DFT results

Task: estimate the r2SCAN with independent particles and HSE06's gap, where absorption reaches 1 per μm result for Mg2SeS (Pnma) (gap: HSE06, wavelength: 589, thickness: 500).
Answer: photon energy at which absorption reaches 1 per μm 3.77 eV

Task: estimate the r2SCANh result for N24 P7 Tc1 Zn16 (Pm, monoclinic).
Answer: formation energy -0.50 eV/atom

Task: estimate the r²SCAN result for K1 Li1 O1 (P4/nmm, tetragonal).
Answer: shear modulus 29 GPa and Young's modulus 71 GPa

Task: estimate the r2SCAN+rVV10 result for In1 Na1 Te2 (I-42d, tetragonal).
Answer: shear modulus 5 GPa and Young's modulus 14 GPa

Task: estimate the r²SCAN result for Ni4 Sb2 Sm1 (I4/mcm, tetragonal).
Answer: bulk modulus 141 GPa

Task: estimate the HSE06 result for LiAgSiS3 (Cc).
Answer: formation energy -0.82 eV/atom

Q: What does r²SCAN give for the (013) face of Co1 Mn1 Ti1 (Imma, orthorhombic)?
A: The work function is 4.09 eV.

Q: What does r²SCAN give for Ba3 O12 Sc2 Te2 (Pn-3m, cubic)?
A: The volume is 14.1 Å³/atom.

Task: estimate the r²SCAN result for Ac4 Ba1 Ni1 S4 (Pmmn, orthorhombic).
Answer: formation energy -1.88 eV/atom

Q: What does r²SCAN give for Ca1 Mn2 P2 (P-3m1, trigonal)?
A: The density is 3.62 g/cm³, the energy above competing phases is -141 meV/atom and the cohesive energy is 4.05 eV/atom.

Q: What does r²SCAN give for the (010) surface of Na2Ge2O5 (Pbca)?
A: The surface energy is 0.55 J/m2.

Task: estimate the r²SCAN result for Cr5 Si1 (Cmmm, orthorhombic).
Answer: bulk modulus 95 GPa

Q: What does r²SCAN give for a neutral vacant Si site (Vac_Si) in Be1 Cs1 H5 Si1 (Pnnm, orthorhombic) (Si-rich)?
A: The formation energy is 0.12 eV.

Q: What does HSE06 give for rhombohedral perovskite KNbO3?
A: The formation energy is -2.60 eV/atom.
Experimentally, KNbO3 (orthorhombic perovskite, Amm2) has a formation enthalpy of -1336 kJ/mol (powder, 298 K, oxide melt solution calorimetry with thermochemical cycle).

Task: estimate the r²SCAN result for Ag1 O12 Pd7 (P2/m, monoclinic).
Answer: shear modulus 64 GPa and Young's modulus 174 GPa

Q: What does r²SCAN give for Ag7 Au11 In2 (P-3m1, trigonal)?
A: The bulk modulus is 126 GPa.

Task: estimate the r²SCAN result for CaTb2S4 (I-42d).
Answer: density 5.46 g/cm³ and energy above competing phases 26 meV/atom

Task: estimate the r2SCAN+rVV10 result for Al1 Na1 Pt2 (Cmcm, orthorhombic).
Answer: formation energy -0.54 eV/atom

Task: estimate the r2SCAN+rVV10 result for C12 Ge1 Si11 (P3m1, trigonal).
Answer: bulk modulus 226 GPa

Q: What does HSE06 give for Be1 Ga2 O4 (R-3, rhombohedral)?
A: The calculated band gap is 5.00 eV.

Q: What does HSE06 give for ScSbS3 (P21/m)?
A: The calculated least direct gap is 1.71 eV and the calculated band gap with spin-orbit coupling is 1.31 eV.

Q: What does r²SCAN give for a neutral vacant Nd site (Vac_Nd) in Nd3 Os4 Si12 Sr1 (Imm2, orthorhombic) (remark: 4f moments left out)?
A: The change of the net moment by a vacancy is 0.00 μB.

Task: estimate the HSE06 result for S2 Sn1 (Fd-3m, cubic).
Answer: calculated least direct gap 2.17 eV
In the lab, S2 Sn1 (CdI2 type (C6), P-3m1) shows a smallest direct gap of 2.88 eV (direct transition, optical absorption).

Q: What does r²SCAN give for S24 V13 (C2/m, monoclinic)?
A: The largest atomic moment is 1.87 μB, the magnetisation is 0.30 T, the size of the spin polarisation at Fermi level is 100 % and the lead of parallel spins over the best other order is 6 meV per magnetic atom.

Task: estimate the r²SCAN result for the (0001) face of Ca1 Co1 Si2 (R-3m, rhombohedral).
Answer: surface energy 1.15 J/m2

Q: What does PET-MAD, by classical dynamics give for Ga33 O47 (Pm, monoclinic) (temperature: 800)?
A: The mean linear thermal expansion from 300 K to 800 K in dynamics under a universal potential is 8.8 10⁻⁶/K.

Task: estimate the DD-r2SCANH with spin-orbit coupling result for MgHfGe3O9 (P-1).
Answer: calculated band gap 5.70 eV

Q: What does r²SCAN give for Ba1 La1 N3 Si1 (Cmce, orthorhombic)?
A: The shear modulus is 45 GPa and the Young's modulus is 120 GPa.

Task: estimate the r²SCAN result for NbO2 (I41/a).
Answer: density 5.90 g/cm³, energy above competing phases -23 meV/atom and cohesive energy 6.83 eV/atom
Experiment gives NbO2 (tetragonal, I41/a) a density of 5.9 g/cm³ (theoretical density) and a cohesive energy of 6.9272 eV per atom (0 K).

Task: estimate the HSE06 result for Ge1 P2 Zn1 (P-4m2, tetragonal).
Answer: calculated least direct gap 1.12 eV and calculated band gap with spin-orbit coupling 0.90 eV
Experiment gives Ge1 P2 Zn1 (I-42d) a band gap of 2.2 eV. Experiment gives Ge1 P2 Zn1 (chalcopyrite, I-42d) a smallest direct gap of 2.37 eV (300 K, A transition, pseudodirect material).

Task: estimate the r2SCAN+rVV10 result for the (001) face of Ag2 Ba1 S4 Si1 (I-42m, tetragonal).
Answer: surface energy 0.52 J/m2

Task: estimate the r²SCAN result for Al8 Mn5 (I4/m, tetragonal).
Answer: shear modulus 81 GPa and Young's modulus 195 GPa